| Crystal | Symmetry | System | Functional | Remark | Result | observed |
|---|---|---|---|---|---|---|
| tetragonal NbRuAl₂ | P4/mmm | - | MACE-MPA-0 (machine-learned potential) | - | Hill-averaged shear modulus G_H 77.92 GPa; Young's modulus E in the Hill approximation 201.6 GPa; elastic stiffness coefficient c11 260.2 GPa; elastic stiffness coefficient c12 116.5 GPa; elastic stiffness coefficient c13 116.4 GPa; elastic stiffness coefficient c33 248.7 GPa | - |
| tetragonal TaNi₂Ag | P4/mmm | constrained to the VNi₂Ag lattice | r2SCAN+rVV10 | doubtful | ⟨v_F⟩ 4.365 10⁵ m/s | - |
| hexagonal BN | P6̄m2 | - | rev-vdW-DF2 | - | minimum optical phonon frequency ω_min at the Γ point (imaginary modes negative) 53.07 cm^-1 | - |
| rhombohedral ordered Ga₀.₂Al₀.₈As | R3m | - | PET-OMAD-S+D3(BJ) (machine-learned potential) | - | enthalpy of formation -0.34 eV/atom | - |
| rhombohedral CdMn₂SnO₆ | R3 | - | OFR2 | - | computed E_gap 0.79 eV | - |
| hexagonal WMo₂AlC₂ | P6₃/mmc | - | r2SCAN-L | - | average DOS within approximately ±0.4 eV of the Fermi level 0.673 states/eV per atom | - |
| tetragonal Ag₂Au | I4/mmm | biaxially strained by +3% in the (001) plane | DFT (LDA) | - | minimum optical phonon frequency ω_min at the Γ point (imaginary modes negative) 109.0 cm^-1 | - |
| cubic ZrNbV₄ | F4̄3m | uniaxially strained by +1% along [111] | optPBE-vdW | - | average DOS within approximately ±0.2 eV of the Fermi level 1.794 states/eV per atom; E(ε) − E(0) 0.158 meV per atom; uniaxial normal stress (compression negative) 0.346 GPa | - |
| trigonal ZrSiC₂ | P3m1 | - | DFT-PBEsol | doubtful | one-third of the trace of the high-frequency dielectric tensor 14.83; polarization-averaged long-wavelength refractive index 3.851 | - |
| NaCl-type CdS | - | uniaxially strained by +4.5% along [001] | TASK | - | computed direct gap E_g,dir 3.057 eV | unstrained CdS (hexagonal, P63mc): band gap 2.42 eV |
| tetragonal TaN | I4₁md | - | SevenNet-l3i5 (machine-learned potential) | - | volume per atom 10.9 Å³/atom | TaN (P6/mmm): volume 11.28 Å³/atom (diffraction) |
| orthorhombic In₃ScAl₂Sb₆ | Pmm2 | - | SevenNet-0 (machine-learned potential) | - | enthalpy of formation -0.19 eV/atom | - |
| Pd7Fe | Fm-3m | - | DFT-PBEsol | - | average DOS within approximately ±0.2 eV of the Fermi level 1.279 states/eV per atom; spin polarization near E_F -35.64 %; Hill-averaged shear modulus G_H 71.88 GPa; Young's modulus E in the Hill approximation 192.8 GPa; elastic stiffness coefficient c11 259.5 GPa; elastic stiffness coefficient c12 172.8 GPa | - |
| tetragonal Pb₄CdTeSe₄ | I4/m | - | DFT-r2SCAN | - | computed direct gap E_g,dir 1.167 eV | - |
| tetragonal TaPd₂ | I4/mmm | - | DFT-PBEsol | - | average DOS within approximately ±0.2 eV of the Fermi level 0.511 states/eV per atom; ⟨v_F⟩ 4.081 10⁵ m/s; elastic stiffness coefficient c11 259.0 GPa; elastic stiffness coefficient c12 259.3 GPa; elastic stiffness coefficient c13 164.4 GPa; elastic stiffness coefficient c33 391.5 GPa | - |
| Ti2Ag | I4/mmm | - | HISS | without LO-TO splitting | top zone-centre optical mode 313 cm^-1 | - |
| tetragonal SrNbNO₂ | P4mm | - | PBEsol+DMFT | - | maximum long-time d-shell magnetic moment in the paramagnetic phase 0.000 μB; max. d-shell μ_inst 1.454 μB | - |
| zinc blende CdSe | F4̄3m | uniaxially strained by +1.5% along [111] | Stillinger-Weber (force field) | - | volume per atom 27.9 Å³/atom | unstrained CdSe (P63mc): volume 28.05 Å³/atom (diffraction) |
| hexagonal InCdSb | P6₃mc | - | DFT-r2SCAN | without LO-TO splitting | top zone-centre optical mode 120 cm^-1 | - |
| monoclinic Mg₆HfZr₂In₃ | C2/m | - | SevenNet-0 (machine-learned potential) | - | compression modulus 67 GPa | - |
| tetragonal CaPdRuGe₂ | I4̄m2 | - | PET-OMat-S (machine-learned potential) | - | enthalpy of formation -0.61 eV/atom | - |
| CsKS | R-3m | - | DFT-HSE06 | - | volume per atom 39.9 Å³/atom | - |
| orthorhombic Zr₂Zn₃Ge | Pmm2 | - | HSE12s | - | computed E_gap 0.00 eV | - |
| trigonal SiC | P3m1 | uniaxially strained by +3% along [112̄0] | HISS | - | computed E_gap 2.82 eV | unstrained SiC (6H, P63mc): band gap 2.9 eV (298 K) |
| cubic ordered Na₂Se₀.₇₅S₀.₂₅ | Pm3̄m | - | DFT-r2SCAN | - | volume per atom 25.0 Å³/atom | - |
| Al3P2As | Imm2 | +1% biaxial strain in the (100) plane | optB88-vdW | - | volume per atom 21.9 Å³/atom | - |
| Ag2Zn2In2Te3Se3 | P1 | - | DFT-PBEsol | - | compression modulus 51 GPa | - |
| tetragonal GaAl₂As₃ | I4̄m2 | at p = 1 GPa | DFT-r2SCAN | without LO-TO splitting | top zone-centre optical mode 399 cm^-1 | - |
| trigonal BaSi₂ | - | uniaxially strained by +1.2% along [0001] | DFT-HSE06 | - | computed E_gap 0.00 eV | unstrained BaSi2 (phase not stated): band gap 1.3 eV (approximate value) |
| TiTaW4 | Cmmm | - | TM | - | enthalpy of formation -0.08 eV/atom | - |
| CoPdNi2 | R3m | +1.2% biaxial strain in the (0001) plane | PET-OMat-S (machine-learned potential) | without LO-TO splitting | top zone-centre optical mode 293 cm^-1 | - |
| rhombohedral CsLaSeTe | R3m | - | DFT-PBEsol | - | enthalpy of formation -1.62 eV/atom | - |